Computed values

With PET-MAD-S 1.6 (machine-learned potential), we obtain for orthorhombic MoN4Ti4V3 [Pmm2] (+3% biaxial strain in the (010) plane) a volume of 12 Å³/atom.

With PBE+D3(BJ), we obtain for tetragonal O2SbTl [P4mm] a volume of 19 Å³/atom.

Calculations on trigonal ordered Ge0.5Sn0.5PbC [P3m1] with LDA yield a volume of 21 Å³/atom.

Calculations on rhombohedral ClIO [R-3] with PBEsol yield a volume of 25 Å³/atom.

With PET-OMat-S (machine-learned potential), we obtain for orthorhombic AgNi5Sn2 [Amm2] a volume of 14 Å³/atom.

With PET-OMAD-S (machine-learned potential), we obtain for NaH [Fm-3m] (-0.75% biaxial strain in the (001) plane) a volume of 14 Å³/atom. In the lab, unstrained NaH (Fm-3m) shows a volume of 14.53 Å³/atom (diffraction).

Calculations on tetragonal Hf5N8Si [I-4] with LDA yield a volume of 12 Å³/atom.

With r²SCAN, we obtain for forsterite (magnesium orthosilicate) (+1.6% uniaxial strain along [100]) a volume of 10 Å³/atom. Experimentally, unstrained Mg2SiO4 (Pnma) has a volume of 10.33 Å³/atom (298 K, diffraction).

With PBEsol, we obtain for Be2Ir4GaAl [R-3m] (+1.6% biaxial strain in the (0001) plane) a volume of 12 Å³/atom.

Calculations on monoclinic ordered MoS0.25Se1.75 [Cm] (at 1 GPa) with vdW-DF yield a volume of 22 Å³/atom.

With PET-OMat-S (machine-learned potential), we obtain for orthorhombic ordered In0.5Al0.5Sb [Pmc21] a volume of 33 Å³/atom.

With MACE-MPA-0 (machine-learned potential), we obtain for orthorhombic FeNiPd [Imm2] (-2% uniaxial strain along [010]) a volume of 13 Å³/atom.

With PBE, we obtain for hexagonal Rh5Sc [P6/mmm] a volume of 16 Å³/atom.

Calculations on monoclinic Na2CO3 (sodium carbonate) [C2/m] (+1% biaxial strain in the (010) plane) with PBEsol yield a volume of 12 Å³/atom. Experimentally, unstrained Na2CO3 (C2/m) has a volume of 11.52 Å³/atom (diffraction).

Calculations on rhombohedral AlBiO3 [R3c] with r²SCAN yield a volume of 11 Å³/atom.

Calculations on trigonal N3NbTiW [P3m1] with revTPSS yield a volume of 10 Å³/atom.